Task: estimate the PBEsol, at 300 K with vibrations result for the molybdenum nickel aluminum boride Mo4Ni3Al5B4 in No. 47.
Answer: volume at 300 K with vibrations by PBEsol 11.51 Å³ per atom

Q: What does PBEsol, at 300 K with vibrations give for Zr5AgSn3 intermetallic in No. 193?
A: The volume at 300 K with vibrations by PBEsol is 21.30 Å³ per atom.

Task: estimate the PBEsol, at 300 K with vibrations result for Ru2Be3 intermetallic in No. 127.
Answer: volume at 300 K with vibrations by PBEsol 9.93 Å³ per atom

Task: estimate the PBEsol, at 300 K with vibrations result for Ga3Si5P2 in No. 160.
Answer: volume at 300 K with vibrations by PBEsol 20.47 Å³ per atom

Task: estimate the PBEsol, at 300 K with vibrations result for DyMgCu4 intermetallic in No. 216.
Answer: volume at 300 K with vibrations by PBEsol 15.17 Å³ per atom

Q: What does PBEsol, at 300 K with vibrations give for Mg2Rh intermetallic in No. 139?
A: The volume at 300 K with vibrations by PBEsol is 17.01 Å³ per atom.

Task: estimate the PBEsol, at 300 K with vibrations result for ScZr in Fd-3m.
Answer: volume at 300 K with vibrations by PBEsol 22.72 Å³ per atom

Q: What does PBEsol, at 300 K with vibrations give for Cu3Si5P8 in No. 25?
A: The volume at 300 K with vibrations by PBEsol is 17.73 Å³ per atom.

Task: estimate the PBEsol, at 300 K with vibrations result for Nb4SnB2S in No. 187.
Answer: volume at 300 K with vibrations by PBEsol 15.06 Å³ per atom

Q: What does PBEsol, at 300 K with vibrations give for Ca4Sb3 in I-43d?
A: The volume at 300 K with vibrations by PBEsol is 29.74 Å³ per atom.

As measured, Zr (Im-3m) has a volume of 23.72 Å³/atom (diffraction).
Q: What does PBEsol, at 300 K with vibrations give for omega-Zr in No. 191?
A: The volume at 300 K with vibrations by PBEsol is 22.35 Å³ per atom.

Q: What does PBEsol, at 300 K with vibrations give for CuSi4P3 in Pmm2?
A: The volume at 300 K with vibrations by PBEsol is 18.42 Å³ per atom.